{"formula": "tetragonal monostrontium ruthenate", "sg": "I4/mcm, No. 140", "xc": "MACE-MPA-0 (machine-learned potential)", "V/N [Å^3/atom]": 12.5, "lab value": "SrRuO3 (Pnma): volume 12.08 Å³/atom (diffraction)"}
{"formula": "InGa3NAs3", "sg": "Pmm2", "xc": "PET-OMAD-S+D3(BJ) (machine-learned potential)", "V/N [Å^3/atom]": 20.0}
{"formula": "TlSe-type InGaSe2", "sg": "I4/mcm", "case": "+0.75% biaxial strain in the (110) plane", "xc": "DFT-LDA", "V/N [Å^3/atom]": 24.0}
{"formula": "Ga2NAs", "sg": "P3m1, No. 156", "xc": "PET-MAD-S 1.6 (machine-learned potential)", "V/N [Å^3/atom]": 16.6}
{"formula": "PtNi3GeSi3", "sg": "Pm, No. 6", "case": "under uniaxial strain of +1.5% in the [100] direction", "xc": "DFT (PBEsol)", "V/N [Å^3/atom]": 13.0}
{"formula": "lanthanum yttriate", "sg": "P3m1, No. 156", "xc": "DFT (r2SCAN)", "V/N [Å^3/atom]": 15.0}
{"formula": "B1 silver monobromide", "xc": "GFN1-xTB (tight binding)", "V/N [Å^3/atom]": 25.1, "lab value": "volume 24.04 Å³/atom (diffraction)"}
{"formula": "fluorite-type nickel disilicide", "xc": "GFN1-xTB (tight binding)", "V/N [Å^3/atom]": 15.0, "lab value": "volume 13.17 Å³/atom (diffraction)"}
{"formula": "Fe3GaN", "sg": "Pm-3m, No. 221", "xc": "DFT (PBEsol)", "V/N [Å^3/atom]": 10.0}
{"formula": "Ta3Nb2VN6", "sg": "P3, No. 143", "case": "biaxially strained by -1.2% in the (0001) plane", "xc": "MACE-MPA-0 (machine-learned potential)", "V/N [Å^3/atom]": 10.8}
{"formula": "IrNi2GeSi2", "sg": "Pm, No. 6", "xc": "vdW-DF-cx", "V/N [Å^3/atom]": 12.9}
{"formula": "HMnO2", "sg": "P2_1/c, No. 14", "case": "under uniaxial strain of +1.5% in the [100] direction", "xc": "PET-OMat-S (machine-learned potential)", "V/N [Å^3/atom]": 9.0, "lab value": "unstrained HMnO2 (Pnma): volume 8.72 Å³/atom (diffraction)"}
{"formula": "SnGeN2", "sg": "Ima2, No. 46", "xc": "DFT (PBEsol)", "V/N [Å^3/atom]": 13.8}
{"formula": "potassium hexachlorotellurate(IV)", "sg": "Fm-3m, No. 225", "case": "pressurized to 1 GPa", "xc": "PBE+D3(BJ)-ATM", "V/N [Å^3/atom]": 27.4, "lab value": "K2TeCl6 (Fm-3m) at ambient pressure: volume 28.96 Å³/atom (diffraction)"}
{"formula": "Cu2NCl", "sg": "P-4m2, No. 115", "xc": "DFT (PBE)", "V/N [Å^3/atom]": 15.1}
{"formula": "Lu2TaNbO8", "sg": "C2, No. 5", "xc": "DFT (r2SCAN)", "V/N [Å^3/atom]": 11.9}